Computed values

BiSeI (Pnma, orthorhombic), lattice parameters and atomic positions from r2SCAN+rVV10 by evGW0 => theoretical energy gap 2.4 eV [experiment: band gap 1.32 eV (SbSI type)]
zinc chromium oxide (ZnCr₂O₄) (Fd-3m, cubic) by vdW-DF2 => theoretical direct gap E_g^dir 1.75 eV
CdI2-type GeI2 (P-3m1) by r2SCAN0 => theoretical direct gap E_g^dir 3.60 eV [experiment: band gap 2.59 eV (optical measurement)]
iron phosphide (Fe₃P) (I-4, tetragonal) by r²SCAN => unit cell dimension a 9.115 Å, lattice parameter c 4.377 Å [experiment: a = 9.11, c = 4.458 Å (D0_e)]
ceria (CeO2) (Fm-3m) by PBE (remark: of the electrons alone, at long wavelengths) => refraction index 2.80, optical birefringence 0.000 [experiment: refractive index 2.1 (infrared)]
α-Dy₂S₃, using the r²SCAN-relaxed structure by HSE06 (remark: 4f levels left out) => theoretical energy gap 1.5 eV [experiment: band gap 1.77 eV (orthorhombic)]
gamma-Ni₂SiO₄ by r2SCAN+rVV10 => unit cell dimension a 8.020 Å [experiment: a = 8.044 Å (single crystal, 296 K, single-crystal X-ray diffraction at 23 C)]
β-Pt₃Nb by r2SCAN-L => mean atomic volume 16 Å3/atom [experiment: volume 15.35 Å³/atom (diffraction)]
rutile NiF₂ (P4₂/mnm, tetragonal) by r2SCAN+rVV10 => theoretical energy gap 3.0 eV [experiment: band gap 9.0 eV]
CeRhAs (Pnma) by vdW-DF3-opt2 => unit cell dimension a 7.454 Å, lattice constant b 4.363 Å, lattice parameter c 7.294 Å [experiment: a = 7.535, b = 4.308, c = 7.365 Å (diffraction, on the paper's own axes)]
GdNO₅H₂ (P2₁, monoclinic) by optB86b-vdW => spin magnetic moment μ_S on the gadolinium atom 6.84 μ_B
intermetallic HoAu₃ (Pmmn, orthorhombic) by MS2 => mean atomic volume 19 Å3/atom [experiment: volume 19.13 Å³/atom (diffraction)]
δ-NaAsSe₂ by HSE06 => theoretical direct gap E_g^dir 1.82 eV [experiment: NaAsSe2 (gamma, monoclinic Pc): band gap 1.87 eV (powder, 300 K, diffuse reflectance)]
galena (PbS) by r2SCAN+rVV10 (remark: without LO-TO splitting) => top zone-centre optical mode 61 cm-1 [experiment: highest zone-centre phonon 65 cm⁻¹ (at 300 K)]
LiMnPO4 (Pnma) by PBE+U => spin magnetic moment μ_S on the manganese atom 4.26 μ_B [experiment: ordered moment 4.29 μB (for Mn)]
rutile ZnF₂ by r²SCAN => ε(0) 8
SbSeI (Pnma, orthorhombic) by revPBE (remark: it relaxed far from the starting structure) => ΔE_f -0.3 eV per atom [experiment: formation enthalpy -77.31 kJ/mol (powder, 298 K, electromotive force)]
barium silver germanide (Ba₄Ag₃Ge₂₀) (Pm-3n, cubic) by HSE06+D3 => unit cell dimension a 10.717 Å [experiment: a = 10.84 Å (diffraction)]
millerite (NiS) (R3m) by HSE06+D3 (remark: D3 may have made this false) => spin magnetic moment μ_S on the nickel atom 1.16 μ_B [experiment: NiS (nickel arsenide structure, P63/mmc): ordered moment 1.7 μB (for Ni, low-temperature antiferromagnetic phase)]
neodymium nickel boride (Nd₃Ni₁₃B₂) (P6/mmm, hexagonal) by r2SCAN+D4 (remark: 4f moments left out) => spin magnetic moment μ_S on the nickel atom 0.48 μ_B
EuO (Fm-3m) by r2SCAN+D3 => unit cell dimension a 5.026 Å [experiment: a = 5.141 Å (rock salt, undoped, insulating)]
β-UO₃ (P2₁, monoclinic) by PBE0 => theoretical energy gap 4.1 eV [experiment: band gap 2.17 eV (experimental value quoted from Idriss)]
CdSb-type ZnAs by r2SCAN0 => theoretical energy gap 1.7 eV [experiment: band gap 0.9 eV (diffuse reflectance)]
orthorhombic InLaO₃ (Pnma, orthorhombic), using the r²SCAN-relaxed structure by an optimally tuned hybrid with spin-orbit coupling => theoretical direct gap E_g^dir 4.80 eV